Simulation summary

* CoErSb2 (space group Cmcm, no. 63): PBE formation energy from the elements -0.44 eV atom⁻¹
* Cd2Rh (space group P4/mmm, no. 123), (001) biaxial strain, ε∥ = +1.6%, ε⊥ = 0: MACE-MPA-0 (machine-learned potential) minimum optical phonon frequency ω_min at the Γ point (imaginary modes negative) 81.07 cm^-1
* Pb6S3SeTe2 (space group C2/m, no. 12): PET-MAD-S 1.6 (machine-learned potential) average volume per atom 29.9 Å³ per atom
* inverse perovskite SnCa3O, uniaxial strain ∥ [001]: +2.25%: LDA energy relative to the unstrained structure 3.621 meV per atom, uniaxial stress (tension positive) 2.374 GPa
* GeSe (germanium selenide), sheet, ε_biax = -1.5% in plane: PBEsol average nearest-neighbour interatomic distance 2.512 Å, thickness t measured between outermost atomic centres 2.684 Å, shortest bond length from Ge to its first coordination sphere 2.512 Å, longest center-to-vertex distance in the Ge coordination polyhedron 2.664 Å
* SnC2O6 (space group C2): PBEsol ρ_calc 4.470 g/cm³, average nearest-neighbour interatomic distance 1.442 Å, cell parameter a 8.630 Å, lattice constant b 4.078 Å, unit-cell edge length c 5.041 Å, cell angle beta (conventional cell) 91.30 degrees
* bcc sodium: revPBE average volume per atom 38.4 Å³ per atom [experimental value: volume 39.49 Å³/atom (293 K, diffraction)]
* MoTe2, sheet: HSE06 conduction band minimum below the vacuum level 3.51 eV
* Si5CGe4 (space group R3m), +3% uniaxial strain along [1-100], other dimensions held: GFN1-xTB (tight binding) density of states within about 0.2 eV of the Fermi energy 0.042 states/eV per atom
* ordered CrCl1.5I1.5 (space group Amm2, no. 38), lattice parameters set to Ti2Cl3I3 values: rev-vdW-DF2 average nearest-neighbour interatomic distance 2.483 Å, average distance from the Cr site to its 8 nearest neighbors 2.637 Å
* wurtzite magnesium oxide (space group P6_3mc, no. 186), ε_biax = -2% in the (10-10) plane: r²SCAN+D3(BJ) calculated minimum direct band gap 4.280 eV [experimental value: unstrained MgO (Fm-3m): band gap 7.83 eV]
* Ga7P2As5 (space group R3m, no. 160), lattice parameters set to In7P2As5 values: r2SCAN average nearest-neighbour interatomic distance 2.596 Å, average distance from the Ga site to its 4 nearest neighbors 2.620 Å
* Au3RbSe2 (space group P-3m1, no. 164), uniaxial ε_[0001] = +1.5%, ε⊥ = 0: GW (G₀W₀@PBE) calculated Eg 2.39 eV
* ReWTe4 (space group P2_1/m, no. 11), under 6 GPa pressure: PBE+D3(BJ) calculated Eg 0.00 eV
* diamond-cubic germanium: PBE Poisson's ratio (Voigt–Reuss–Hill average) 0.193, Vickers hardness (empirical model) 6.260 GPa, isotropic aggregate VP 4.732 km/s, aggregate shear-wave velocity VS 2.918 km/s, elastic Debye temperature θD 328.8 K [experimental value: Poisson's ratio 0.278 (diamond cubic, 125 to 375 K), microindentation hardness 7.644 GPa, longitudinal speed of sound 5.41 km/s, transverse speed of sound 3.18 km/s (298 K, quasi-isotropic), Debye temperature 360 K (diamond type)]
* CuAuSn8 (space group C222): PBE K0 51 GPa
* ZnSnTe2, sheet, ε_biax = -1.5% in plane: PBEsol hole effective mass mh* harmonically averaged over directions 0.183 m_e, energy relative to the unstrained structure 3.916 meV per atom, avg. in-plane σ2D (tension > 0) -0.999 N/m
* Sc3YAs4 (space group R-3m, no. 166): PET-OMAD-S (machine-learned potential) K0 83 GPa
* La2Ag4CaCd (space group P4/mmm): MACE-MPA-0 (machine-learned potential) formation energy from the elements -0.30 eV atom⁻¹
* GaGe (space group P63mc): rVV10 density of states within about 0.2 eV of the Fermi energy 0.387 states/eV per atom
* SnZnO2 (space group P2_1/m, no. 11): r²SCAN+D3(BJ) hole effective mass mh* harmonically averaged over directions 1.594 m_e
* MoSSe, sheet, ε_biax = -2% in plane: PBEsol minimum optical phonon frequency ω_min at the Γ point (imaginary modes negative) 208.5 cm^-1
* NiAs (nickel arsenide) (space group Cmc2_1, no. 36): PET-OMat-S (machine-learned potential) (remark: doubtful) formation energy from the elements -0.28 eV atom⁻¹ [experimental value: NiAs (P63/mmc): formation enthalpy -73.291 kJ/mol (single crystal, 298.15 K)]
* SnSi2O6 (space group C2, no. 5): PBE average distance from the Sn site to its 4 nearest neighbors 1.952 Å
* PtRh (space group R-3m, no. 166), +3.38% shear deformation between [0001] and [11-20]: RPBE calculated Eg 0.00 eV
* Ti2HfBa3O9 (space group P4mm, no. 99), uniaxial strain ∥ [001]: -3%: PBE strain averaged over the two transverse directions 0.769 %
* ThZn2 (space group P6/mmm), +3.6% shear strain between [1-100] and [11-20]: PET-MAD-S 1.6 (machine-learned potential) minimum optical phonon frequency ω_min at the Γ point (imaginary modes negative) 97.93 cm^-1
* RuMoSi (space group F-43m, no. 216): PBEsol isotropically averaged Drude plasma energy 1.822 eV, orientationally averaged ρλ figure of merit 70.71 10⁻¹⁶ Ω m², Hill shear modulus 80.58 GPa, VRH-averaged elastic modulus E 216.4 GPa, c11 307.1 GPa, c12 190.4 GPa
* CaRu2HfO6 (space group R32): MACE-MPA-0 (machine-learned potential) formation energy from the elements -2.00 eV atom⁻¹
* 3C-SiC (space group F-43m): SCAN (remark: without LO-TO splitting) top zone-centre optical mode 789 cm^-1 [experimental value: highest zone-centre phonon 797.5 cm⁻¹ (3C (zinc blende), 292 K, FTIR reflectance)]
* V2MnCrO8 (space group C2/m, no. 12), ε_biax = -0.5% in the (001) plane: LDA cell parameter a 8.022 Å, lattice constant b 5.480 Å, unit-cell edge length c 6.004 Å, ρ_calc 4.240 g/cm³, average nearest-neighbour interatomic distance 1.735 Å, shortest bond length from Cr to its first coordination sphere 1.883 Å
* ordered Ge0.125Si0.875 (space group Pmm2, no. 25), +4.5% shear deformation between [100] and [010]: LDA (remark: without LO-TO splitting) top zone-centre optical mode 513 cm^-1